Formula & Symmetry & Theory & Result & experiment \\
\hline
orthorhombic Hf7Co2Bi2 & Imm2, no. 44 & r²SCAN & real part of the dielectric function at 633 nm 4.8; imaginary part of the dielectric constant at a wavelength of 633 nm 17 & - \\
monoclinic C5H12N2O & C2/c, no. 15 & r2SCAN+rVV10 & cell volume per atom 7.5 Å³/atom & volume = 8.28 Å³/atom (200 K, diffraction) \\
monoclinic Zr4NiCuP2 & Pm, no. 6 & r²SCAN & zirconium 4d occupation number per atom 3.2; centroid of the occupied Zr 4d PDOS (EF = 0) -2.07 eV; nickel 3d occupation number per atom 8.8; centroid of the occupied Ni 3d PDOS (EF = 0) -2.34 eV; copper 3d occupation number per atom 9.6; centroid of the occupied Cu 3d PDOS (EF = 0) -3.79 eV & - \\
trigonal LiTl2RhBr6 & P-3m1, no. 164 & r2SCAN+rVV10 & cell volume per atom 27.8 Å³/atom & - \\